DFT results

With DFT-r2SCAN, we obtain for IrSbS [P21/c] a mean atomic volume of 19.3 Å3/atom. As measured, IrSbS (Pca21) has a volume of 18.23 Å³/atom (diffraction).
Calculations on ScTaMo4 [C2/m] with DFT-PBEsol yield a mean atomic volume of 16.3 Å3/atom.
With PET-OMat-S (machine-learned potential), we obtain for TaTi3C2Al2 [Pmm2] a mean atomic volume of 14.9 Å3/atom.
With DFT-PBEsol, we obtain for Hf3Co8Cu [R3m] a mean atomic volume of 12.5 Å3/atom.
Calculations on Nb2WSiGe5 [C2] with PET-MAD-S 1.6 (machine-learned potential) yield a mean atomic volume of 15.5 Å3/atom.
Calculations on TlPbGeO3F [P-6m2] (at 10 GPa) with PET-OMAD-S (machine-learned potential) yield a mean atomic volume of 16.8 Å3/atom.
Calculations on Zr2Sn [P63/mmc] with MACE-MPA-0 (machine-learned potential) yield a mean atomic volume of 22.2 Å3/atom.
Calculations on InAl5P5Sb [Cm] with MACE-MPA-0 (machine-learned potential) yield a mean atomic volume of 22.9 Å3/atom.
Calculations on Ni2SiGe [Fm-3m] (at 12 GPa) with rev-vdW-DF2 yield a mean atomic volume of 11.6 Å3/atom.
With PET-OMat-S (machine-learned potential), we obtain for antiperovskite Y3SnC a mean atomic volume of 23.3 Å3/atom.
Calculations on ScNiBi2 [P4/nmm] (at 1.5 GPa) with DFT-PBEsol yield a mean atomic volume of 21.2 Å3/atom.
Calculations on Nb2Si [I4/mcm] with PET-OMat-S (machine-learned potential) yield a mean atomic volume of 16.6 Å3/atom.
With DFT-r2SCAN, we obtain for cubic CsPbBr3 [Pm-3m] (-0.5% uniaxial strain along [110]) a mean atomic volume of 41.9 Å3/atom. When unstrained CsPbBr3 (Pm-3m) is measured, the volume is 40.45 Å³/atom (diffraction).
Calculations on Ti4AgAl5 [P4/mmm] with DFT-PBEsol yield a mean atomic volume of 15.8 Å3/atom.
With BEEF-vdW, we obtain for TaTi2Se6 [C2/m] (-2.4% biaxial strain in the (001) plane) a mean atomic volume of 24.0 Å3/atom.
With DFT-PBEsol, we obtain for Pd3In2Sn3 [R-3m] a mean atomic volume of 19.9 Å3/atom.
Calculations on MoRu4Al3 [P4/mmm] with DFT-PBEsol yield a mean atomic volume of 13.5 Å3/atom.
With r2SCAN+rVV10, we obtain for Al8Ge [I4/mmm] a mean atomic volume of 16.1 Å3/atom.
Calculations on Ca2AlTaO6 [Fm-3m] with SevenNet-0+D3(BJ) (machine-learned potential) yield a mean atomic volume of 11.4 Å3/atom.
With SevenNet-0 (machine-learned potential), we obtain for Pb2Hf7O16 [R-3] a mean atomic volume of 12.8 Å3/atom.
With rVV10, we obtain for HfSiSe [P4/nmm] (remark: doubtful: it relaxed to a cell whose proportions differ from the given one's by over 8%) a mean atomic volume of 19.4 Å3/atom. Experiment gives it a volume of 18.27 Å³/atom (diffraction).
Calculations on In2Ga5As5Sb2 [R3m] with SevenNet-0 (machine-learned potential) yield a mean atomic volume of 27.2 Å3/atom.
With DFT-r2SCAN, we obtain for MnFe5Ga6 [Immm] (remark: not the ground state; doubtful) a mean atomic volume of 13.2 Å3/atom.
With r2SCAN+rVV10, we obtain for TaW4Cr4 [I4/mmm] a mean atomic volume of 14.1 Å3/atom.